Calculated properties

rocksalt neodymium monotelluride / r²SCAN+rVV10 / N(EF) with SOC 0.55 per eV per atom
CuRhO2 (space group P63/mmc) / r2SCAN / cell volume per atom 11.7 Å3/atom; vs measured: CuRhO2 (R-3m): volume = 11.71 Å³/atom (diffraction)